DFT results

Formula & Symmetry & System & Method & Remark & Result & expt. \\
\hline
InGaO3 & R-3 & +1.2% biaxial strain parallel to (0001) & DFT-PBEsol & - & energy difference ΔE with respect to the unstrained lattice 3.497 meV atom⁻¹; average in-plane stress (σxx + σyy)/2 (tensile > 0) 4.374 GPa & - \\
β-mercuric sulfide & F-43m & lattice fixed to that of CdS & DFT (r2SCAN) & - & average nearest-neighbor distance 2.542 Å; mean Hg-site bond distance (CN = 4) 2.542 Å & - \\
CuPt-ordered Ga0.5Al0.5As & - & 0.5 GPa & SevenNet-l3i5 (machine-learned potential) & - & atomic volume 23.5 Å³/atom & - \\
Pd4Al3Pb & R3 & - & WC & doubtful: it includes the strain energy of another functional's geometry & heat of formation -0.66 eV/atom & - \\
BaSnO2 & R3m & - & PBE0@PBE & - & computed Eg (direct) 3.869 eV & - \\
Pb2ZrSnO6 & Amm2 & -1.5% biaxial strain in the (100) plane & DFT-PBE & - & computed Eg (direct) 2.235 eV & - \\
BN & Fmm2 & - & HSE03 & - & computed Eg (direct) 5.631 eV & BN (hexagonal (layered), P63/mmc): smallest direct gap 6.42 eV (film, 300 K, photocurrent excitation spectroscopy) \\
Al5InN6 & P2/m & - & PBEsol0 & - & computed Eg 5.26 eV & - \\
ordered Ga0.5Al0.5N & R-3m & 12 GPa & DFT-PBEsol & - & atomic volume 8.5 Å³/atom & - \\
LaMnFeGe2 & I-4m2 & +4.5% strain along [110], no Poisson relaxation & RPBE & - & density of states N(E) averaged over approximately EF ± 0.2 eV 1.077 states/eV per atom; spin polarisation in the vicinity of the Fermi level -10.68 %; maximum site-projected spin moment 2.834 Bohr magnetons & - \\
Pb2SnTiO6 & P4mm & - & DFT-PBEsol & - & computed Eg (direct) 2.122 eV & - \\
Tl2Ag2SnS4 & Ibam & - & DFT-PBEsol & - & electron band mass 0.32 m₀ & - \\
monoclinic CDP & P21/m & +0.75% biaxial strain parallel to (001) & revPBE+D3(BJ) & doubtful & hole effective mass mh* harmonically averaged over directions 5.958 m₀ & - \\
Bi2Se3O10 & C2/c & -2.4% biaxial strain in the (001) plane & DFT-PBE & - & lattice parameter a 15.78 Å; b 7.692 Å; c-axis length 8.171 Å; mass per unit volume 5.868 g/cc; average nearest-neighbor distance 1.789 Å; shortest Bi–X distance (X in the first shell) 2.254 Å & Bi2Se3O10 (C2/c): b = 7.438 Å (single crystal, 173 K, single-crystal X-ray diffraction, on the paper's own axes) \\
LaYAl2O6 & I-42m & under uniaxial strain of -0.8% in the [100] direction & SevenNet-0+D3(BJ) (machine-learned potential) & - & atomic volume 10.5 Å³/atom & - \\
YLuO3 & P3m1 & - & mBJ & - & computed Eg 5.94 eV & - \\
HfPtS2Te2 & - & 2D sheet, uniaxial ε = -0.75% along the shortest lattice translation & DFT-PBEsol & - & work function φ 4.63 eV & - \\
K2NaAlF6 & Fm-3m & -1% biaxial strain in the (111) plane & DFT-PBEsol & - & static dielectric constant ε0 7.1 & - \\
ordered HgS0.5Se0.5 & P-4m2 & - & WC & - & computed Eg 0.00 eV & - \\
CuInSn2O6 & Amm2 & - & DFT-PBEsol & - & density of states N(E) averaged over approximately EF ± 0.2 eV 0.317 states/eV per atom; spin polarisation in the vicinity of the Fermi level -70.90 %; maximum site-projected spin moment 0.129 Bohr magnetons & - \\
ordered Ga0.75Al0.25N & P3m1 & - & PET-OMAD-S (machine-learned potential) & - & stiffness matrix element C44 89.41 GPa; ν (Hill average) 0.265; Vickers hardness (empirical model) 15.76 GPa; polycrystalline longitudinal elastic wave velocity vl 7.746 km s⁻¹; shear sound speed (polycrystalline) 4.381 km s⁻¹; θD from the mean sound velocity 649.2 K & - \\
RhCu & P-6m2 & - & DFT-PBEsol & - & atomic volume 12.7 Å³/atom & - \\
Mg2HgZnO4 & P4/mmm & +0.5% biaxial strain parallel to (100) & DFT (r2SCAN) & - & atomic volume 11.2 Å³/atom & - \\
InScO3 & P63/mmc & on the lattice of InGaO3 & DFT-PBEsol & without LO-TO splitting & ω_max(Γ) 738 cm⁻¹ & - \\
WMoSe4 & - & sheet, +1% biaxial strain in its plane & SCAN & - & electron band mass 0.39 m₀ & - \\
NbWAs2P2 & Cm & - & PET-OMat-S (machine-learned potential) & - & heat of formation -0.37 eV/atom & - \\
CaMn2SbBi & P3m1 & - & DFT-PBE & doubtful & density of states N(E) averaged over approximately EF ± 0.2 eV 0.362 states/eV per atom & - \\
hcp metallic lithium & - & - & WC & - & atomic volume 20.3 Å³/atom & volume 21.34 Å³/atom (78 K, diffraction) \\
Ca3Fe4Ge4 & I-42m & - & DFT-PBE & - & maximum site-projected spin moment 1.670 Bohr magnetons & - \\
chalcopyrite magnesium silicon phosphide & I-42d & - & DFT-PBEsol & - & mass per unit volume 2.292 g/cc; average nearest-neighbor distance 2.322 Å; lattice parameter a 5.735 Å; c-axis length 10.08 Å; minimum pair distance r_min around Mg sites 2.541 Å & density 2.296 g/cm³ (chalcopyrite, X-ray), a = 5.72, c = 10.12 Å (chalcopyrite, 298 K) \\
Cd2SnMgO4 & P4mm & - & DFT-PBE & - & lattice parameter a 4.010 Å; c-axis length 7.623 Å; mass per unit volume 5.850 g/cc; average nearest-neighbor distance 2.153 Å; shortest Cd–X distance (X in the first shell) 2.261 Å; maximum first-shell bond length around cadmium 2.288 Å & - \\
cubic perovskite caesium cadmium bromide & - & - & BLYP & - & ν (Hill average) 0.296; polycrystalline longitudinal elastic wave velocity vl 2.814 km s⁻¹; shear sound speed (polycrystalline) 1.514 km s⁻¹; θD from the mean sound velocity 149.9 K & - \\